Simulation summary

| crystal | space group | case | method | result | lab value |
|---|---|---|---|---|---|
| YGdN2 | R-3m | U: 6, valence: 3 | r2SCAN+U, with Gd³⁺ and U = 6 eV | position of the highest filled 4f level by r2SCAN+U -6.7 eV; position of the lowest empty 4f level by r2SCAN+U 5.9 eV | - |
| Ba2Mn2SnAs4 | P-4m2 | - | r2SCAN+rVV10 | volume 25.8 Å³/atom | - |
| PbCdBa | Pnma | - | DFT (PBE) | density 7.39 g/cm³; energy above competing phases -53 meV/atom; cohesive energy 2.35 eV/atom; states at Fermi level 0.16 per eV per atom | - |
| NbCoI6 | Pc | - | r2SCAN+U+rVV10 | volume 37.5 Å³/atom | - |
| LiSiBO4 | C222_1 | - | r2SCAN meta-GGA | volume 9.5 Å³/atom | LiSiBO4 (I-4): volume = 9.29 Å³/atom (diffraction) |
| Sb7AsO12 | R3m | - | r2SCAN meta-GGA | formation energy -1.38 eV/atom | - |
| CuLuOSe | P4/nmm | - | HSE06 hybrid DFT | volume 16.0 Å³/atom | - |
| LiYSF2 | P4mm | - | r2SCAN meta-GGA | magnetic moment 0.00 μB/atom | - |
| Cr3Sb2AsO12 | Cmmm | - | r2SCAN+U | largest atomic moment 2.42 μB; magnetisation 0.00 T; lead of parallel spins over the best other order -12 meV per magnetic atom | - |
| Mn2PtTiO6 | R3 | - | r2SCAN+U | density 6.86 g/cm³ | - |
| GaLi2NaP2 | P-4m2 | - | r2SCAN+rVV10 | density 2.74 g/cm³; energy above competing phases 26 meV/atom; cohesive energy 3.09 eV/atom | - |
| TaBaS3 | P6_3/mmc | - | HSEsol | theoretical band gap 0.00 eV | - |
| TlAuF6 | P41212 | - | r2SCAN+rVV10 | volume 14.0 Å³/atom | volume = 14.27 Å³/atom (diffraction) |
| H3B7O9 | C2 | - | DFT (PBE) | density 0.71 g/cm³; energy above competing phases 30 meV/atom; cohesive energy 6.00 eV/atom | - |
| ScBiCl6 | P-6 | - | HSE06 hybrid DFT | theoretical least direct gap 3.94 eV | - |
| VScSi | P-62m | - | r2SCAN meta-GGA | volume 16.7 Å³/atom | - |
| MnSr4O5 | R-3m | - | r2SCAN+U | density 4.83 g/cm³; energy above competing phases 90 meV/atom | - |
| Rh3Ti8B6 | Cmmm | - | r2SCAN meta-GGA | formation energy -0.90 eV/atom | - |
| InSCl | P2_1/m | - | GW (G0W0@r2SCAN) | theoretical band gap 3.51 eV | - |
| Fe2NaOF5 | Imm2 | - | PBE+U | formation energy -2.51 eV/atom | - |
| Cd3MnNaP3 | Pm | - | r2SCAN+rVV10 | formation energy -0.32 eV/atom | - |
| InMg2CuSe4 | Pmn2_1 | - | r2SCAN meta-GGA | magnetic moment 0.00 μB/atom | - |
| glaserite-type V2ErK3O8 | P-3m1 | - | r2SCAN+rVV10 | volume 15.8 Å³/atom | volume = 16.26 Å³/atom (293 K, diffraction) |
| PdCs2I2Br4 | Cmmm | - | HSEsol | theoretical band gap 1.03 eV | - |
| BePtNb | Pnma | - | r2SCAN meta-GGA | volume 13.6 Å³/atom | - |
| Cs4BS2I3 | P4/mmm | treated as non-magnetic | r2SCAN meta-GGA | volume 43.9 Å³/atom | - |
| Zr4NiS8 | P3m1 | - | r2SCAN meta-GGA | formation energy -1.68 eV/atom | - |
| OsW2B2 | P4/mbm | - | r2SCAN meta-GGA | density 17.22 g/cm³; energy above competing phases 157 meV/atom; cohesive energy 7.43 eV/atom; states at Fermi level 0.41 per eV per atom | - |
| MnK2Te2 | I-42d | - | r2SCAN+rVV10 | magnetic moment 0.00 μB/atom | - |
| SrCs2F4 | Cmce | - | DFT (PBEsol) | volume 23.4 Å³/atom | - |
| HfSiTe | P4/nmm | - | DFT (PBE) | volume 23.3 Å³/atom | volume = 21.84 Å³/atom (diffraction) |
| KTiCl3 | Pnma | - | r2SCAN meta-GGA | largest atomic moment 1.39 μB; magnetisation 0.00 T; lead of parallel spins over the best other order -156 meV per magnetic atom | - |